Computed values

compound, space group, case, measured, functional, V/N [Å³ per atom]
α-quartz GeO2, P3221, -, volume = 13.53 Å³/atom (diffraction), r2SCAN, 14
BaAgBi, "P63/mmc, #194", under 1 GPa pressure, "BaAgBi (P63/mmc) at ambient pressure: volume = 32.17 Å³/atom (293 K, diffraction)", PBEsol, 31
Hf2N2O, "I4/mmm, #139", under 4.5 GPa pressure, -, PET-OMAD-S (machine-learned potential), 17
strontium titanate (SrTiO3), "R3m, #160", -, SrTiO3 (Pm-3m): volume = 11.91 Å³/atom (diffraction), PBEsol, 12
InAlO3, "I4/mcm, #140", -, -, SevenNet-0 (machine-learned potential), 10
YPbPI2, "P-6m2, #187", under 6 GPa pressure, -, PBE+D3(BJ), 34
NbWSe4, P-3m1, -1.6% biaxial strain in the (0001) plane, -, rev-vdW-DF2, 21
TiTaWCo9, "P3m1, #156", -2.4% uniaxial deformation along [0001], -, EAM (force field), 12
ScAl2N3, "P3m1, #156", biaxially strained by +1% in the (0001) plane, -, PBEsol, 12
potassium aluminate (KAlO2), "Fd-3m, #227", -, KAlO2 (Pbca): volume = 14.35 Å³/atom (diffraction), PBE, 16
InGa3Al2N6, R3, +1.5% biaxial strain in the (0001) plane, -, PET-OMAD-S (machine-learned potential), 12
MgCNi3, Pm-3m, -, -, PBEsol, 11
dinickel germanide (Ni2Ge), "P63/mmc, #194", biaxially strained by +1% in the (0001) plane, -, PET-MAD-S 1.6 (machine-learned potential), 12
HfAl, "P-6m2, #187", -, -, PBEsol, 19
BaCd2Sb2, "P-3m1, #164", -, -, PBE, 33
Ga3AlP2Sb2, Amm2, -, -, MACE-MPA-0 (machine-learned potential), 25
Ti2TaNi2PdGe3, "Amm2, #38", biaxially strained by +1.5% in the (001) plane, -, vdW-DF, 16
Sn, P63/mmc, +0.8% biaxial strain in the (11-20) plane, "unstrained Sn (I41/amd): volume = 27.06 Å³/atom (298 K, diffraction)", PET-MAD-S 1.6 (machine-learned potential), 36
MnFe2Co, "C2/m, #12", -3.6% uniaxial deformation along [100], -, PBE, 11
PbNbO3, "I4/m, #87", -, -, PBE, 16
SiSSe, "P3m1, #156", -, -, r2SCAN+D3(BJ), 20
SrPbPI, "Pmm2, #25", -, -, PBE+D3(BJ), 43
cubic ZrO2, Fm-3m, -, volume = 11.34 Å³/atom (diffraction), PBE, 11
anti-NiAs-type niobium nitride, -, under 15 GPa pressure, NbN (P63/mmc) at ambient pressure: volume = 10.55 Å³/atom (diffraction), PET-OMAD-S (machine-learned potential), 10